Task: estimate the BLYP result for C54 TiSi2 (Fddd) (-1% biaxial strain in the (001) plane).
Answer: mean atomic volume 14.9 A^3/atom
Measurements on unstrained TiSi2 (Fddd) find a volume of 14.14 Å³/atom (diffraction).

Task: estimate the DFT (PBEsol) result for CdCaF4 (R-3m).
Answer: mean atomic volume 13.2 A^3/atom

Task: estimate the DFT (PBEsol) result for Ti3Al (P63/mmc) (-2.25% biaxial strain in the (0001) plane).
Answer: mean atomic volume 15.6 A^3/atom
Measurements on unstrained Ti3Al (P63/mmc) find a volume of 16.72 Å³/atom (300 K, diffraction).

Task: estimate the vdW-DF-C09 result for ordered Mg0.75Zn0.25O (C2/m) (-2.4% biaxial strain in the (001) plane).
Answer: mean atomic volume 9.2 A^3/atom